Sr2MnReO6 in Fm-3m by DFT (PBEsol) (remark: doubtful) => density of states N(E) averaged over approximately E_F ± 0.2 eV 0.357 states/eV per atom, spin polarization near the Fermi level -12.13 %, largest local magnetic moment (spin contribution) 2.824 Bohr magnetons
Mo6AgS8 in R-3, +0.75% uniaxial strain along [1-100] by GFN1-xTB (tight binding) (remark: doubtful: the cells may differ in a second way, such as a distortion that only some of them made, so their differences needn't come from the stated change) => average volume per atom 19.1 Å³ per atom
ordered GeS0.25Se0.75 in Pm, no. 6, at 2 GPa by DFT (PBE) => calculated energy gap 0.51 eV [experimental value: GeS0.25Se0.75 (alloy, Pnma): band gap 1.27 eV (nanostructure, diffuse reflectance)]
SnSi2 in Imma, no. 74, +1.5% shear strain between [100] and [001] by DFT (PBE) => density of states N(E) averaged over approximately E_F ± 0.2 eV 0.130 states/eV per atom, strain energy per atom 0.880 meV atom⁻¹, shear stress 0.744 GPa
TiSnS4, sheet by optB88-vdW (remark: doubtful: it includes the strain energy of another functional's geometry) => formation enthalpy -0.93 eV atom⁻¹
CdAg7 in Cmmm, no. 65, +1% biaxial strain in the (010) plane by DFT (PBEsol) => density of states N(E) averaged over approximately E_F ± 0.2 eV 0.263 states/eV per atom, average in-plane stress (σ_xx + σ_yy)/2 (tensile > 0) 1.104 GPa
BiSe2 in C2/m, no. 12 by r2SCAN+D3(BJ) => mean first-shell distance at the Se site 2.742 Å
Ga2InNi6Mn3 in P-3m1, no. 164, +2.4% biaxial strain in the (0001) plane, other dimensions held by MACE-MPA-0 (machine-learned potential) => strain energy per atom 15.46 meV atom⁻¹, average in-plane stress (σ_xx + σ_yy)/2 (tensile > 0) 7.491 GPa